First-principles data

formula  space group  system  method  remark  result  observed
Ga2S3  Pbcn  -  HSE06 hybrid DFT  -  theoretical lowest direct bandgap 1.818 eV  Ga2S3 (Cc): band gap 3.2 eV
YB  Cmcm  -  DFT (PBEsol)  -  density of states within about 0.2 eV of the Fermi energy 0.665 states/eV per atom; average Fermi velocity 4.061 10⁵ m/s; isotropically averaged Drude plasma energy 4.484 eV; product of resistivity and electron mean free path, averaged over directions 11.89 10⁻¹⁶ Ω m²  -
ZnCN2  R-3m  biaxial ε_∥ = -0.8%, (11-20) plane  HSE06 hybrid DFT  -  theoretical bandgap energy 3.35 eV  unstrained ZnCN2 (I-42d): band gap 4.32 eV (indirect gap)
RhPtAl2  Cmmm  -  HSEsol  -  lowest Γ-point phonon frequency excluding acoustic modes (imaginary reported as negative) 16.37 cm⁻¹  -
Al3BN2Sb2  P3m1  -  HSE06 hybrid DFT  -  theoretical bandgap energy 0.00 eV  -
MgIn2Cl4  C2/m  -  DFT (PBEsol)  -  V/N 25.9 Å3/atom  -
Ca3WO6  P21/c  -  DD-r²SCANH  -  theoretical bandgap energy 5.71 eV  band gap 3.6 eV (powder, diffuse reflectance)
MnFePt2Ni4  C222  -  HSE06 hybrid DFT  -  density of states within about 0.4 eV of the Fermi energy 0.331 states/eV per atom; spin polarisation in the vicinity of the Fermi level -36.15 %; largest on-site spin moment 4.225 Bohr magnetons; ΔE_mix vs. I-4m2 FePtNi2 and I-4m2 MnPtNi2 -4.078 meV per atom  -
MgSnN2  I-42d  under uniaxial strain of +1% in the [100] direction  DFT (PBEsol)  -  V/N 14.0 Å3/atom  -
Ba3BeN2O  P4/mmm  -  HSE06 hybrid DFT  -  formation energy per atom -1.21 eV/atom  -
CdZn3Te4  R3m  +3% uniaxial strain along [11-20]  bond-order (force field)  -  V/N 29.2 Å3/atom  -
Y2LuInO  P4/mmm  -  HSE06 hybrid DFT  doubtful: it includes the strain energy of another functional's geometry  formation energy per atom -1.46 eV/atom  -
Ta6CuSn  Pm-3  -  DFT (PBEsol)  -  formation energy per atom 0.08 eV/atom  -
BeZnS2  Pmn2_1  -  HSE06+BSE  -  RI at 589 nm (incl. excitons) 2.544  -
Mo2TaVC2  Cm  -  PET-OMat-S (machine-learned potential)  -  G_VRH 49.15 GPa; aggregate Young's modulus Y (VRH) 137.5 GPa; Poisson's ratio ν_H in the Hill approximation 0.399; v_L (polycrystal) 5.452 km/s; transverse elastic wave velocity in the polycrystal 2.237 km/s; elastic-constant Debye temperature T_D 323.8 K  -
NiPdAu2Sb8  I4/mmm  -  HSE06 hybrid DFT  -  theoretical bandgap energy 0.00 eV  -
SrSnO3  Cmcm  -  PET-OMAD-S (machine-learned potential)  -  V/N 13.2 Å3/atom  SrSnO3 (Pnma): volume 13.07 Å³/atom (diffraction)
BrCl  Cmcm  -  rVV10  doubtful: it relaxed to a cell whose proportions differ from the given one's by over 8%; without LO-TO splitting  highest optical phonon frequency at Γ 259 cm⁻¹  -
ordered MnS0.75Se0.25  Cm  using the Cd4S3Se cell parameters  PET-OMat-S (machine-learned potential)  -  lowest Γ-point phonon frequency excluding acoustic modes (imaginary reported as negative) 67.45 cm⁻¹  -
ordered Ta0.75Nb0.25CoGe  P-43m  under uniaxial strain of -0.5% in the [110] direction  HSE06 hybrid DFT  -  V/N 14.9 Å3/atom  -
AuInSn2  P4/mmm  -  DFT (PBEsol)  without LO-TO splitting  highest optical phonon frequency at Γ 109 cm⁻¹  -
Al3As2N  Cmc2_1  -  r2SCAN meta-GGA  -  formation energy per atom -0.83 eV/atom  -
Ca3LaAl8  P3m1  -  DFT-LDA  -  density of states within about 0.4 eV of the Fermi energy 0.535 states/eV per atom  -
PdCo3GeSi3  R3  -  PET-OMat-S (machine-learned potential)  -  elastic tensor component C44 69.83 GPa; Poisson's ratio ν_H in the Hill approximation 0.325; v_L (polycrystal) 6.059 km/s; transverse elastic wave velocity in the polycrystal 3.083 km/s; elastic-constant Debye temperature T_D 447.9 K  -